First-principles data

GdAgCu4 (space group F-43m) by optB88-vdW+U -> electronic density of states near the Fermi level (within about 0.4 eV) 0.455 states/eV per atom, spin polarization near E_F -4.90 %, highest spin magnetic moment among all atomic sites 6.921 μB
Be2BO3F (space group R-3c, rhombohedral), H_O, substituted fraction x = 1/18 by HSE06 -> unit-cell parameter a 4.424 Å, length of lattice vector c 25.02 Å, avg. dopant–NN distance 1.200 Å, per-atom volume change ΔV/V_0 -0.357 %
ordered Mo0.75W0.25Se0.25S1.75 (space group Cm, monoclinic) by r²SCAN+D3(BJ) -> average volume per atom 18.2 Å3/atom
ZnCd2Se3(11-20) (space group P3m1, trigonal), 10.5 Å thick film by r²SCAN+rVV10 -> theoretical energy gap 1.79 eV; vs observed: bulk ZnCd2Se3 (alloy, P63mc): band gap 1.99 eV (295 K, photoluminescence)
Cu5Rh(10-10) (space group R32, rhombohedral), 5.1 Å thick film by r2SCAN -> electronic density of states near the Fermi level (within about 0.2 eV) 0.559 states/eV per atom
InBSb2 (space group P3m1), (11-20) surface, 6.1 Å film by r²SCAN+D3(BJ) -> theoretical minimum direct band gap 0.444 eV
IrZrBa(100) (space group P4/nmm, tetragonal), 9.3 Å thick film by r2SCAN -> E_surf 1.00 J m-2
Ga5Co2La(010) (space group Immm, orthorhombic), 10.2 Å thick film by HSE06 -> electronic density of states near the Fermi level (within about 0.2 eV) 0.357 states/eV per atom
GaLiK2F6 (space group Fm-3m, cubic), Ge_Ga, substituted fraction x = 1/4 by PBEsol+D3(BJ) -> net spin magnetisation per cell 1 μB, highest spin magnetic moment among all atomic sites 0.299 μB
Hf6TiN7 (space group R-3), neutral N vacancy (next to 6 Hf), 28-atom cell, from the pure elements by PET-OMAD-S (machine-learned potential) -> formation enthalpy 3.39 eV
ZnGaInO4 (space group Cmcm, orthorhombic), Mg_In, substituted fraction x = 1/4 by HSE06 -> theoretical largest E_g near the Fermi energy 2.189 eV, theoretical HOMO-LUMO energy gap ΔE_HL 0.000 eV, highest spin magnetic moment among all atomic sites 0.289 μB; vs observed: undoped ZnGaInO4 (R-3m): band gap 3.5 eV (single crystal)
ordered Ga2Se1.5Te1.5(010) (space group Cm, monoclinic), 4.0 Å thick film by WC (remark: doubtful: it includes the strain energy of another functional's geometry) -> E_surf 0.33 J m-2